First-principles data

sX-LDA predicts that Sr2CuO2I in R-3m, no. 166 (-2.4% biaxial strain parallel to (0001), zero out-of-plane strain) has a calculated lowest direct bandgap of 3.692 eV.
rev-vdW-DF2 predicts that Sr3Bi2Te6 in R-3m, no. 166 has a calculated lowest direct bandgap of 0.568 eV.
LC-ωPBE predicts that ZnTiF6 in Fm-3m, no. 225 (at p = 8 GPa) has a calculated lowest direct bandgap of 12.16 eV.
GLLB-SC predicts that InAl3PAs3 in Pmm2, no. 25 (uniaxially strained by -0.8% along [001]) has a calculated lowest direct bandgap of 2.339 eV.
DFT-HSE06 predicts that CdGa4As4Se in Cm has a calculated lowest direct bandgap of 1.135 eV and a reciprocal of the direction-averaged inverse hole effective mass of 0.150 mₑ.
PBEsol+D3(BJ) gives C3BrN in P21/m, no. 11 (at p = 8 GPa) a calculated lowest direct bandgap of 2.773 eV.
GW (G₀W₀@PBEsol) predicts that Ca2GeF8 in C2/m, no. 12 has a calculated lowest direct bandgap of 9.807 eV.
In the lab, Li3TaO4 (alloy, Fm-3m) shows a smallest direct gap of 4.95 eV (diffuse reflectance). DFT-r2SCAN gives Li3TaO4 in Pmn21 a calculated lowest direct bandgap of 6.295 eV.
DFT-HSE06 predicts that CuInSi2O6 in R3 (-0.5% biaxial strain in the (0001) plane) has a calculated lowest direct bandgap of 2.473 eV, an E_strain of 0.853 meV/atom and a mean in-plane stress σ∥ (positive = tensile) of -2.490 GPa.
When Sc2S3 (Fddd) is measured, the optical gap is 2.53 eV (at an unstated temperature, by diffuse reflectance, on a powder). DFT-HSE06 gives Sc2S3 in Fddd, no. 70 (under biaxial strain of +1.2% in the (001) plane) a calculated lowest direct bandgap of 2.045 eV, a reciprocal of the direction-averaged inverse hole effective mass of 0.439 mₑ, an E_strain of 2.394 meV/atom and a mean in-plane stress σ∥ (positive = tensile) of 1.472 GPa.
DFT-r2SCAN predicts that BaSrCa2Se8 in P422, no. 89 has a calculated lowest direct bandgap of 1.712 eV.
DD-RSH-CAM gives CNH6F in R3m, no. 160 a calculated lowest direct bandgap of 12.22 eV.
DFT-HSE06 gives Ga4As3Bi in P-43m a calculated lowest direct bandgap of 0.313 eV.
GLLB-SC predicts that Ba2PbTiO6 in Fm-3m, no. 225 (under biaxial strain of +1% in the (001) plane) has a calculated lowest direct bandgap of 3.224 eV.
DFT-HSE06 gives Ba4Hf3S10 in I4/mmm, no. 139 (applied [100]–[001] shear of +1.2%) a calculated lowest direct bandgap of 1.775 eV.
r2SCAN+D3(BJ) predicts that AgReO4 in I41cd, no. 110 has a calculated lowest direct bandgap of 2.906 eV.